Computed values

Compound	Space group	Case	Method	Remark	Result	measured
MnZnTiO₄	Imma	uniaxial [001] strain of -1.5%	GGA-PBE	-	cell volume per atom 11.3 A^3/atom	-
indium monoantimonide	Pmmn	-	PET-OMat-S (machine-learned potential)	-	cell volume per atom 28.6 A^3/atom	InSb (F-43m): volume = 34.12 Å³/atom (diffraction)
Cu3TeS3Cl	R3m	+3% biaxial strain in the (0001) plane	r2SCAN meta-GGA	-	calculated lowest direct bandgap 0.903 eV	-
WMo7N8	P2/m	+0.5% biaxial strain in the (100) plane	GGA-PBE	-	unit-cell parameter a 4.938 Å; cell parameter along the b axis 2.871 Å; c-axis lattice parameter 11.47 Å; density ρ 9.881 g/cm^3; average nearest-neighbor distance ⟨dNN⟩ 2.179 Å; minimum first-shell coordination distance d_min of Mo 2.175 Å	-
dibismuth triselenide	Pnma	(100) plane strained biaxially by +2%	HSE06@PBE	-	calculated band gap Eg 1.30 eV	unstrained Bi2Se3 (phase not stated): band gap = 0.3 eV (direct)
HfSSe	P3m1	-	PBE0@PBE	-	calculated lowest direct bandgap 3.198 eV	-
tetragonal diplatinum silicide	-	-	vdW-DF	doubtful: the differences between the cells may be largely numerical noise or rounding; without LO-TO splitting	highest optical phonon frequency at Γ 300 cm-1	-
CuZr	Pm-3m	-	GGA-PBE	doubtful: the average over energy may be far from the value at the Fermi level itself, and can even change the other way	DOS near EF (about ±0.2 eV) 1.372 states/eV per atom	-